Simulation summary

DFT-HSE06 gives ScInTe3 [Fddd] a calculated direct band gap of 0.82 eV.
r²SCAN+U predicts that NiCo2ReO6 [R3] has a magnetic moment per atom of 0.30 Bohr magnetons per atom.
r²SCAN+rVV10 with independent particles and G0W0's gap, at long wavelengths predicts that MgSc2Se4 spinel (gap: G0W0, wavelength: 480, thickness: 500) has a long-wavelength refractive index (IPA) of 2.43 and an independent-particle birefringence Δn in the long-wavelength limit of 0.000.
r²SCAN with spin-orbit coupling predicts that Cs2MgCdBr6 [Fm-3m] has a r2SCAN valence-band split-off energy of 0.286 eV, a VBM spin splitting (r2SCAN) of 0.000 meV, a Rashba parameter at the VBM (r2SCAN) of 0.00 eV Å, a r2SCAN spin splitting at the conduction band minimum of 0.000 meV and a Rashba coupling strength αR at the bottom of the conduction band in r2SCAN of 0.00 eV Å.
DFT-r2SCAN predicts that Zr2TiBi3 [P63/mmc] has a magnetic moment per atom of 0.00 Bohr magnetons per atom.
DFT-PBE predicts that AgBiCr4O14 [I4] has a mean atomic volume of 15.4 A^3/atom. In experiments on it, the volume is 14.67 Å³/atom (diffraction).
DFT-r2SCAN gives BHS [P213] a mean atomic volume of 11.0 A^3/atom.
DFT-r2SCAN gives Li3Ag2Sb [P-62m] a magnetic moment per atom of 0.00 Bohr magnetons per atom.